1. ordered Al<sub>0.5</sub>In<sub>0.5</sub>GaO<sub>3</sub> [No. 146]: GGA-PBEsol theoretical density 6.192 g/cm3, average nearest-neighbour interatomic distance 1.934 Å, unit cell dimension a 5.072 Å, c-axis length 13.62 Å, mean Al-site bond distance (CN = 6) 1.929 Å
2. Ge<sub>3</sub>Sn<sub>2</sub>C<sub>3</sub> [No. 156]: GGA-PBE D(E) averaged from about 0.2 eV below to about 0.2 eV above E<sub>F</sub> 0.319 states/eV per atom
3. BaMg<sub>2</sub>Bi<sub>2</sub> [No. 164], +3% (0001) biaxial strain, out-of-plane dimension fixed: PBE0 computed direct gap E<sub>g</sub>,dir 1.376 eV
4. wurtzite indium antimonide: RPBE computed electronic band gap 0.00 eV [observed: InSb (sphalerite, F-43m): band gap 0.17 eV (300 K, direct)]
5. AgAsO<sub>2</sub> [No. 12]: AM05 formation energy from the elements -0.60 eV per atom
6. LiMgC<sub>12</sub> [No. 191]: GGA-PBEsol (remark: doubtful: it includes the strain energy of another functional's geometry) formation energy from the elements 0.18 eV per atom
7. PbAl<sub>2</sub>SnO<sub>6</sub> [No. 164]: PBE+D3(BJ) D(E) averaged from about 0.2 eV below to about 0.2 eV above E<sub>F</sub> 0.112 states/eV per atom
8. ordered W<sub>0.5</sub>Mo<sub>0.5</sub>O<sub>3</sub> [No. 38], uniaxial [010] strain of +1.5%: PET-OMat-S (machine-learned potential) strain energy 1.451 meV/atom, uniaxial stress σ (positive in tension) 2.141 GPa
9. anti-K2NiF4-type Ca<sub>4</sub>Sb<sub>2</sub>O: PBE+D3(BJ) cell volume per atom 25.0 Å³ per atom [observed: volume 25.53 Å³/atom (diffraction)]
10. NbMo<sub>3</sub>S<sub>8</sub> [No. 187], biaxial ε<sub>∥</sub> = +3%, (0001) plane: PBE+D3(BJ) (remark: doubtful) D(E) averaged from about 0.4 eV below to about 0.4 eV above E<sub>F</sub> 0.196 states/eV per atom
11. ordered CdTe<sub>0.75</sub>Se<sub>0.25</sub> [No. 215], biaxial ε<sub>∥</sub> = -3%, (111) plane: Stillinger-Weber (force field) cell volume per atom 31.1 Å³ per atom
12. SiTi [No. 225]: GGA-PBE theoretical density 3.822 g/cm3, average nearest-neighbour interatomic distance 2.546 Å, unit cell dimension a 5.092 Å, mean Ti-site bond distance (CN = 6) 2.546 Å [observed: SiTi (FeB type, Pnma): density 4.34 g/cm³]
13. Mg<sub>2</sub>ZnO<sub>3</sub> [No. 164], uniaxial [0001] strain of -1.6%: PET-OMat-S+D3(BJ) (machine-learned potential) strain energy 2.211 meV/atom, uniaxial stress σ (positive in tension) -4.586 GPa
14. TaNbO<sub>5</sub> [No. 6], uniaxial [001] strain of +2%: GGA-PBEsol cell volume per atom 13.8 Å³ per atom
15. Y<sub>2</sub>Sc<sub>2</sub>InN<sub>5</sub> [No. 139], biaxial ε<sub>∥</sub> = +0.5%, (001) plane: GGA-PBE strain energy 0.643 meV/atom, average in-plane stress (σ<sub>xx</sub> + σ<sub>yy</sub>)/2 (tensile > 0) 1.685 GPa
16. FePtPdNi [Pmm2], +2.4% biaxial strain in the (001) plane: GGA-PBE D(E) averaged from about 0.4 eV below to about 0.4 eV above E<sub>F</sub> 0.989 states/eV per atom, near-E<sub>F</sub> spin polarization -54.98 %, largest single-site spin moment (m<sub>max</sub>) 3.194 μB, strain energy 9.506 meV/atom, average in-plane stress (σ<sub>xx</sub> + σ<sub>yy</sub>)/2 (tensile > 0) 4.569 GPa
17. Ge<sub>2</sub>SnN<sub>4</sub> [No. 11]: MACE-MPA-0 (machine-learned potential) Voigt–Reuss–Hill shear modulus 50.70 GPa, Young's modulus (Voigt–Reuss–Hill average) 137.5 GPa, ν<sub>H</sub> 0.356, hardness (Vickers, empirical estimate) 7.656 GPa, longitudinal sound velocity v<sub>l</sub> (polycrystalline) 6.487 km/s, transverse elastic wave velocity in the polycrystal 3.067 km/s
18. BaVO<sub>2</sub>S [No. 25], uniaxial [010] strain of +0.75%: GGA-PBE cell volume per atom 17.8 Å³ per atom
19. ordered Sc<sub>0.25</sub>In<sub>0.75</sub>N [No. 8]: HSE06 hybrid DFT computed electronic band gap 1.87 eV
20. In<sub>4</sub>Al<sub>2</sub>P<sub>5</sub>Sb [No. 6], uniaxial [001] strain of -3%: PBE+D3(BJ) orientationally averaged effective hole mass (harmonic average) 0.192 m_e, strain energy 7.537 meV/atom, uniaxial stress σ (positive in tension) -3.187 GPa
21. LaYO<sub>3</sub> (lanthanum yttrium oxide) [No. 156], external pressure of 7.5 GPa: GGA-PBEsol (remark: without LO-TO splitting) ω<sub>max</sub>(Γ) 514 cm^-1
22. SnO (tin monoxide), two-dimensional crystal, -1% in-plane biaxial strain: GGA-PBE ionisation energy 5.42 eV
23. CoAu<sub>2</sub>Cu [No. 12], biaxial ε<sub>∥</sub> = -1%, (100) plane: GGA-PBEsol cell volume per atom 14.1 Å³ per atom
24. B1 magnesium telluride: GGA-PBE theoretical density 4.736 g/cm3, average nearest-neighbour interatomic distance 2.986 Å, unit cell dimension a 5.973 Å, shortest Mg–X distance (X any atom) 2.986 Å [observed: MgTe (hexagonal, P63mc): density 3.86 g/cm³]
25. rock-salt germanium telluride, biaxial ε<sub>∥</sub> = +1.5%, (001) plane: GGA-PBE (remark: doubtful) strain energy 5.319 meV/atom
26. AgAl [No. 187]: SCAN cell volume per atom 16.2 Å³ per atom [observed: AgAl (R-3m): volume 17.18 Å³/atom (diffraction)]
27. alpha-manganese sulfide, external pressure of 6 GPa: r2SCAN+rVV10 (remark: not the ground state) cell volume per atom 16.3 Å³ per atom [observed: MnS (Fm-3m) at ambient pressure: volume 17.82 Å³/atom (diffraction)]
28. NbSiC<sub>2</sub> [No. 156], P3m1 configuration, 25% heteroatomic pairs: GGA-PBEsol theoretical density 4.978 g/cm3, average nearest-neighbour interatomic distance 1.958 Å, unit cell dimension a 3.192 Å, c-axis length 21.93 Å
29. Zr2HfCN2 [P3m1]: GGA-PBE cell volume per atom 12.3 Å³ per atom
30. Co2Pd [Immm], -1.5% biaxial strain in the (001) plane: GGA-PBE D(E) averaged from about 0.2 eV below to about 0.2 eV above E<sub>F</sub> 1.078 states/eV per atom, Fermi-surface average of v<sub>F</sub> 2.893 10⁵ m/s, near-E<sub>F</sub> spin polarization -76.61 %, largest single-site spin moment (m<sub>max</sub>) 1.765 μB
31. V5B2Si [I4/mcm], -1% biaxial strain in the (001) plane: WC D(E) averaged from about 0.4 eV below to about 0.4 eV above E<sub>F</sub> 0.471 states/eV per atom
32. CdIn<sub>2</sub>SnSb<sub>4</sub> [No. 8]: GGA-PBEsol minimum first-shell coordination distance d<sub>min</sub> of Cd 2.771 Å, longest Cd–X distance (X = first-shell neighbor) 2.846 Å